Computed values

HSE06 predicts that Cs$_{2}$GeCl$_{3}$Br (space group Fmm2) has a volume of 36.1 Å³ per atom.

HSE06 gives ScCuAlSn (space group Pmmm) a volume of 18.0 Å³ per atom.

PBEsol predicts that alpha-PbO2-type MgF$_{2}$ has a volume of 10.8 Å³ per atom. As measured, MgF2 (P42/mnm) has a volume of 10.87 Å³/atom (diffraction).

PBEsol predicts that Pd$_{3}$Ni (space group P6$_{3}$/mmc) has a volume of 13.7 Å³ per atom.

N12 predicts that La$_{2}$Se$_{3}$S (space group Imm2) has a volume of 28.0 Å³ per atom.

PBEsol predicts that Li$_{2}$WO$_{4}$-I has a volume of 13.6 Å³ per atom. As measured, it has a volume of 13.61 Å³/atom (diffraction).

PBEsol predicts that Co$_{5}$Cu$_{3}$Al$_{2}$ (space group Pm) has a volume of 11.4 Å³ per atom.

PBEsol predicts that Pb$_{2}$SnSe$_{3}$ (space group C2/m) has a volume of 27.7 Å³ per atom.

PET-MAD-S 1.6 (machine-learned potential) predicts that Sr$_{5}$CaZn$_{4}$ (space group P4/mmm) has a volume of 33.0 Å³ per atom.

SOGGA predicts that TiNbCo$_{2}$Cu (space group Pmc2$_{1}$) has a volume of 13.1 Å³ per atom.

PET-OMat-S+D3(BJ) (machine-learned potential) gives Ag$_{6}$Ga$_{4}$Al$_{2}$Se$_{9}$S$_{3}$ (space group P1) a volume of 23.4 Å³ per atom.

rVV10 gives Co3NiSe2S6 (space group C2/m) a volume of 16.7 Å³ per atom.

r2SCAN predicts that Cd4SSe2Te (space group I-42m) has a volume of 29.4 Å³ per atom.

PET-MAD-S 1.6 (machine-learned potential) gives BaCuAlSi$_{2}$ (space group I-4m2) a volume of 19.8 Å³ per atom.

PET-MAD-S 1.6 (machine-learned potential) gives ScAlGe (space group Cmcm) a volume of 17.9 Å³ per atom.

PBEsol predicts that Sc$_{6}$Sn$_{2}$Si (space group P-62m) has a volume of 21.8 Å³ per atom.

PET-MAD-S 1.6 (machine-learned potential) predicts that Ag2SbS3 (space group Imm2) has a volume of 24.0 Å³ per atom.

HSE06 predicts that YScAl$_{2}$ (space group P4/mmm) has a volume of 21.2 Å³ per atom.

r2SCAN gives BaY$_{4}$In$_{5}$ (space group P4/mmm) a volume of 28.5 Å³ per atom.

PET-OMat-S (machine-learned potential) gives Pu$_{2}$TaRh$_{9}$ (space group P-3m1) a volume of 15.7 Å³ per atom.

r2SCAN predicts that YGa$_{3}$As$_{4}$ (space group Pmm2) has a volume of 25.4 Å³ per atom.

MACE-MPA-0 (machine-learned potential) predicts that PdCu$_{4}$Ni$_{2}$ (space group P-1) has a volume of 12.2 Å³ per atom.

PBEsol predicts that InGaSe$_{3}$ (space group Cc) has a volume of 26.5 Å³ per atom.

PET-OMAD-S (machine-learned potential) predicts that MgPdGa (space group P-62m) has a volume of 16.0 Å³ per atom.

PET-MAD-S 1.6+D3(BJ) (machine-learned potential) gives LuScCl$_{4}$Br$_{2}$ (space group C2) a volume of 28.7 Å³ per atom.

HSE06 predicts that ScBiGa$_{4}$Al$_{2}$N$_{8}$ (space group Pm) has a volume of 12.4 Å³ per atom.

MACE-MPA-0 (machine-learned potential) predicts that Ca2Pb2Te3S (space group I4/mmm) has a volume of 32.4 Å³ per atom.

PET-OMat-S (machine-learned potential) predicts that Mn (space group P6/mmm) has a volume of 10.8 Å³ per atom. Experiment gives Mn (I-43m) a volume of 12.21 Å³/atom (298 K, diffraction).

PET-OMat-S (machine-learned potential) predicts that Sr$_{3}$CaIr$_{2}$Au$_{2}$In$_{8}$ (space group Cm) has a volume of 25.1 Å³ per atom.

r²SCAN+D3(BJ) predicts that ZrP$_{2}$O$_{6}$F$_{2}$ (space group P-3m1) has a volume of 13.4 Å³ per atom.

PBEsol predicts that Mg3CdSeTe3 (space group Amm2) has a volume of 31.8 Å³ per atom.

r2SCAN gives Sr2PdAl (space group R3m) a volume of 34.6 Å³ per atom.